Calculated properties

Formula & Symmetry & Case & Functional & Result & expt. \\
\hline
Pt7AuSb16 & P-1 & - & r2SCAN+rVV10 & average vacancy-set energy 1.95 eV & - \\
SnGeTeS & P63mc & (10-10) surface & r2SCAN & surface formation energy 0.25 J m-2 & - \\
rhombohedral Ga$_{3}$Al$_{2}$O$_{6}$(AsO$_{4}$) & R$\bar{3}$, rhombohedral & (0001) surface plane & band alignment in G0W0 (on r2SCAN's bands) & G₀W₀ ionisation potential (IP) 11.18 eV; one-shot GW electron affinity at the most stable facet 6.38 eV & - \\
orthorhombic La$_{3}$GeTe$_{2}$ & Fddd, orthorhombic & (010) surface plane & r2SCAN & molecular H$_{2}$ adsorption energy (DFT, r2SCAN) -0.15 eV & - \\
tetragonal Mg$_{6}$Hf$_{9}$N$_{16}$ & I$\bar{4}$2m, tetragonal & (110) surface plane & r2SCAN & surface formation energy 1.38 J m-2 & - \\
tetragonal tantalum metal & P4$_{2}$/mnm, tetragonal & - & r2SCAN & atomic volume 18.4 Å³ per atom & Ta (P-421m): volume 18.44 Å³/atom (295 K, diffraction) \\
orthorhombic Co$_{2}$Pt$_{3}$Ga & Immm, orthorhombic & - & r2SCAN & maximum local magnetic moment 2.20 Bohr magnetons; magnetic polarization J 0.66 T; spin polarization ratio at the Fermi energy (absolute value) 40 %; min(E$_{non}$-FM) − E$_{FM}$ 46.4 meV per magnetic atom & - \\
monoclinic K$_{6}$FeSb$_{5}$S$_{12}$ & C2, monoclinic & - & r2SCAN+rVV10 & bulk modulus K 20 GPa & - \\
orthorhombic In$_{2}$SeS & Pmn2$_{1}$, orthorhombic & - & r2SCAN+rVV10 & heat of formation -0.67 eV per atom & - \\
chalcopyrite silver indium ditelluride & - & - & r2SCAN+rVV10 & atomic volume 33.5 Å³ per atom & volume 33.02 Å³/atom (diffraction) \\
TlGd2CuO4 & P21/m & - & r2SCAN+U+rVV10 & atomic volume 17.0 Å³ per atom & - \\
orthorhombic MgAl$_{2}$SiP$_{4}$ & Pmn2$_{1}$, orthorhombic & - & r2SCAN & atomic volume 20.8 Å³ per atom & - \\
tetragonal Zn$_{2}$PdO$_{4}$ & P4$_{1}$22, tetragonal & - & r2SCAN & total magnetic moment per atom 0.00 μB per atom & - \\
hexagonal Hf$_{5}$Be$_{2}$C$_{4}$ & P6$_{3}$/mmc, hexagonal & - & r2SCAN & heat of formation -0.81 eV per atom & - \\
Li4Sr2CaSi2N6 & C2/m & (101) surface & r2SCAN & surface formation energy 1.13 J m-2 & - \\
tetragonal tungsten(IV) oxide & I4/m, tetragonal & - & r2SCAN & heat of formation -2.00 eV per atom & WO2 (P21/c): formation enthalpy -570.66 kJ/mol (298 K) \\
Sr2BiGaS5 & Pnma & (011) surface & r2SCAN+rVV10 & surface formation energy 0.41 J m-2 & - \\
orthorhombic FeAlSi & Fdd2, orthorhombic & - & r2SCAN & maximum local magnetic moment 1.23 Bohr magnetons; magnetic polarization J 0.32 T; spin polarization ratio at the Fermi energy (absolute value) 100 %; min(E$_{non}$-FM) − E$_{FM}$ 44.9 meV per magnetic atom & - \\
α-quartz silicon dioxide & - & - & r2SCAN & shear modulus G 44 GPa; tensile modulus 96 GPa & shear modulus 44.3 GPa (295 K, Voigt-Reuss-Hill average of measured elastic constants), Young's modulus 76 GPa (quartz, single crystal, whisker, tensile along whisker axis) \\
tetragonal CuAlSn$_{2}$As$_{4}$ & I$\bar{4}$2m, tetragonal & - & r2SCAN & total magnetic moment per atom 0.00 μB per atom & - \\
rhombohedral KW$_{3}$Te$_{3}$ & R$\bar{3}$, rhombohedral & (01$\bar{1}$2) surface plane & r2SCAN+rVV10 & surface formation energy 0.60 J m-2 & - \\
tetragonal Hf$_{9}$V$_{11}$Si$_{10}$ & P4, tetragonal & pH: 7 & a Pourbaix diagram (r2SCAN, with tabulated energies of ions and oxides) & ΔG$_{pbx}$ (pH 7, 1.23 V) 8.49 eV per atom; mole fraction of constituent elements other than O and H leached or evolved as gas at 1.23 V, pH 7 40 %; volume of O-bearing solid corrosion products normalized to the volume of material consumed (pH 7, 1.23 V) 1.2 & - \\
Y7Pd2Au & Cmc21 & - & BEEF-vdW & maximum local magnetic moment 0.22 Bohr magnetons; magnetic polarization J 0.12 T; spin polarization ratio at the Fermi energy (absolute value) 14 % & - \\
Ca2Hf3O8 & C2/m & - & r2SCAN & bulk modulus K 126 GPa & - \\
orthorhombic molybdenum hemicarbide & - & Al at infinite dilution & r2SCAN & E$_{sol}$(Al_Mo) 0.27 eV; Mo-site substitutional solution enthalpy of Al at solute saturation 1.06 eV; volume change per Al atom substituting for Mo -1.3 Å³ & - \\
tetragonal CdBe$_{3}$Te$_{4}$ & I$\bar{4}$2m, tetragonal & interstitial hydrogen atom (H$_{\mathrm{i}}$) & r2SCAN+rVV10, against HSE06's band edges & donor ionization energy ΔE$_{D}$ from the conduction band edge 2.03 eV; acceptor ionization energy 0.71 eV; depth of the defect's deepest level from the nearer band edge 0.71 eV; E$_{f}$(H_i⁺, E$_{F}$ = E$_{VBM}$) 1.41 eV & - \\
orthorhombic LaInSeS$_{2}$ & Pnma, orthorhombic & - & HSE06 & calculated energy gap 2.22 eV & - \\
HfTiTa2Mo2Pb2 & Cmmm & - & PBEsol & heat of formation -0.07 eV per atom & - \\
monoclinic LiCd$_{2}$AlS$_{4}$ & P2$_{1}$, monoclinic & - & HSE06 & calculated E$_{g}$^dir 2.97 eV & - \\
orthorhombic ZrMnSi & Pnma, orthorhombic & - & r2SCAN & bulk modulus K 128 GPa & - \\
Ti2Si & I4/mcm & - & PBEsol & density 4.53 g/cm³; formation energy with respect to competing phases 8 meV/atom; total density of states (TDOS) at E$_{F}$ 0.47 per eV per atom & - \\
BaGa4O7 & P63/m & - & r2SCAN & lightest principal electron mass 0.31 m0; electron effective mass in the heaviest direction 0.35 m0; vertical energy gap from the conduction band edge to the next band up 1.34 eV; minimum CB to CB+1 separation ΔE$_{min}$ around the CBM 0.97 eV; magnitude of the exchange splitting of the conduction band edge 0.00 eV; hole effective mass in the lightest direction 1.85 m0 & - \\